Computed values

CdGeN2 (P41212) was studied in r2SCAN, of the electrons alone, at long wavelengths, where its refractive index equals 2.443 and its birefringence equals 0.070. Within r2SCAN, of the electrons alone, at long wavelengths, PtGeSe (Pca21) is found to have a refractive index of 4.379 and a birefringence of 0.038. Within r2SCAN, of the electrons alone, at long wavelengths, BiHg2Cl5 (Pmc21) is found to have a refractive index of 2.059 and a birefringence of 0.492. hexagonal Na3Sb (P63/mmc) was studied in r2SCAN, of the electrons alone, where its refractive index equals 2.662 and its birefringence equals 0.026. Within r2SCAN, of the electrons alone, at long wavelengths, ordered K0.5Na0.5BO2 (P1) is found to have a refractive index of 1.526 and a birefringence of 0.103. KAlSi2O6 (P1) was studied in r2SCAN, of the electrons alone, at long wavelengths, where its refractive index equals 1.492 and its birefringence equals 0.009. In the lab, KAlSi2O6 (leucite, I41/a) shows a refractive index of 1.509 (at 589 nm, 294 K) and a size of the birefringence of 0.001 (single crystal, at 589 nm). Within r2SCAN, of the electrons alone, at long wavelengths, baddeleyite-type ScOF is found to have a refractive index of 1.873 and a birefringence of 0.180. LaOBr (P4/nmm) was studied in PBEsol, of the electrons alone, where its refractive index equals 2.215 and its birefringence equals 0.053. Experiment gives LaOBr (tetragonal, P4/nmm) a refractive index of 2 (Tb- or Tm-doped phosphor). Na3NbO4 (Pmn21) was studied in r2SCAN, of the electrons alone, at long wavelengths, where its refractive index equals 1.599 and its birefringence equals 0.027. Within r2SCAN, of the electrons alone, at long wavelengths, pyrochlore Sm2Zr2O7 is found to have a refractive index of 2.104 and a birefringence of 0.000. NaBiTi2O6 (Pc) was studied in r2SCAN, of the electrons alone, at long wavelengths, where its refractive index equals 2.415 and its birefringence equals 0.142. As measured, NaBiTi2O6 (alloy, R3c) has a refractive index of 2.321 (film, transmission fringes). half-Heusler YPtSb was studied in r2SCAN, of the electrons alone, at long wavelengths, where its refractive index equals 4.230 and its birefringence equals 0.000. Within r2SCAN, of the electrons alone, at long wavelengths, Na2PbSnF6 (R3) is found to have a refractive index of 1.649 and a birefringence of 0.003. BaAu2Se2 (I41/amd) was studied in r2SCAN, of the electrons alone, where its refractive index equals 2.458 and its birefringence equals 0.062. Within r2SCAN, of the electrons alone, at long wavelengths, Th4(B12O20)(PO4)4 (P-1) is found to have a refractive index of 1.610 and a birefringence of 0.112. Na2S4O6·2H2O (C2) was studied in r2SCAN, of the electrons alone, at long wavelengths, where its refractive index equals 1.593 and its birefringence equals 0.137. Within r2SCAN, of the electrons alone, at long wavelengths, K2UZrO6 (Fm-3m) is found to have a refractive index of 2.145 and a birefringence of 0.000. Li3AlF6 (R3) was studied in r2SCAN, of the electrons alone, at long wavelengths, where its refractive index equals 1.397 and its birefringence equals 0.002. Measurements on Li3AlF6 (Pna21) find a refractive index of 1.3714. ordered SrHf0.5Zr0.5O3 (P21/c) was studied in HSE06, of the electrons alone, at long wavelengths, where its refractive index equals 1.986 and its birefringence equals 0.008. Within r2SCAN, of the electrons alone, at long wavelengths, MgZrCl6 (Fm-3m) is found to have a refractive index of 1.710 and a birefringence of 0.000. Within r2SCAN, of the electrons alone, at long wavelengths, CaBO2(OH) (P21) is found to have a refractive index of 1.628 and a birefringence of 0.115. Experimentally, CaBO2(OH) (phase not stated) has a refractive index of 1.643 (at 589 nm, middle principal value). Within r2SCAN, of the electrons alone, at long wavelengths, NaICl4 (P4/mbm) is found to have a refractive index of 1.849 and a birefringence of 0.253. SmTiTaO6 (Pna21) was studied in r2SCAN, of the electrons alone, at long wavelengths, where its refractive index equals 2.273 and its birefringence equals 0.137. La3O2NSe (R3m) was studied in r2SCAN, of the electrons alone, at long wavelengths, where its refractive index equals 2.451 and its birefringence equals 0.099.